Computed values

Formula	Space group	Case	Method	Remark	Largest atomic spin magnetic moment [μB]	measured
rhombohedral PtCoO2	R-3m, no. 166	Mo replacing Co, 1 in 7	r2SCAN	doubtful: differences from other cells or methods may come from unequal k-meshes, smearings or other settings	1.631	-
triclinic Y6Mn2Al2PS13	P1, no. 1	-	PBEsol	not the ground state; doubtful: the moment doesn't fit the electron count, so bands are partly filled on this k-mesh	3.611	-
triclinic CuFeBr3I	P1, no. 1	Se replacing Br (site 2 of 3), 1 in 12	r2SCAN+rVV10	-	3.758	-
M-type gadolinium tantalate	C2/c, no. 15	(010) face, 11.0 Å film	HSE06	-	6.934	-
monoclinic Hg3Zn12S3As2Se10	Cm, no. 8	middle pair	PBEsol+D3(BJ)	-	0.000	-
rhombohedral Li7TaO6	R3, no. 146	Ge replacing Li (site 1 of 3), 1 in 14	PBEsol	doubtful: two programs disagree under PBEsol	0.497	-
double perovskite La2CoPtO6	-	-	optB88-vdW	-	2.373	ordered moment = 2.8 μB (monoclinic double perovskite, for Co, 12 K, neutron powder diffraction)
monoclinic LiFeAs2O7	C2, no. 5	-	mBEEF	-	4.172	ordered moment = 4.28 μB (for Fe, incommensurate spiral structure, neutron powder diffraction)